DFT results

alpha-W, -0.75% uniaxial strain along [111]; SCAN+rVV10; mean atomic volume: 15.6 Å³ per atom; vs measured: unstrained W (Im-3m): volume = 15.85 Å³/atom (diffraction)
Ir₄CuAuZn₆ in No. 10; GGA-PBEsol; mean atomic volume: 13.5 Å³ per atom
PdSe₂ in No. 205, at 2 GPa; AM05; mean atomic volume: 19.0 Å³ per atom; vs measured: PdSe2 (Pbca) at ambient pressure: volume = 21.20 Å³/atom (diffraction)
ordered Cs₂Rb₂Zn₀.₅Hg₀.₅Bi₂ in No. 12, at 1.5 GPa; r²SCAN; mean atomic volume: 48.4 Å³ per atom
TiNbRu₂Co₂ in No. 44, +2.25% biaxial strain in the (010) plane; r²SCAN; mean atomic volume: 14.1 Å³ per atom
4H-SnS2 in P63mc, at 2 GPa; rev-vdW-DF2; mean atomic volume: 21.8 Å³ per atom
ordered CuInTe₁.₅S₀.₅ in No. 5, +0.8% uniaxial strain along [001]; PET-OMat-S (machine-learned potential); mean atomic volume: 28.6 Å³ per atom
ScHfIrCo in No. 216; GGA-PBEsol; mean atomic volume: 15.9 Å³ per atom
SrMoS₄ in No. 141; LAK; mean atomic volume: 29.6 Å³ per atom
WSSe in No. 187; rev-vdW-DF2; mean atomic volume: 19.2 Å³ per atom
LuSiNO2 in Imma; GGA-PBEsol; mean atomic volume: 9.3 Å³ per atom
La3O8 in P-62m; LDA+U; mean atomic volume: 16.9 Å³ per atom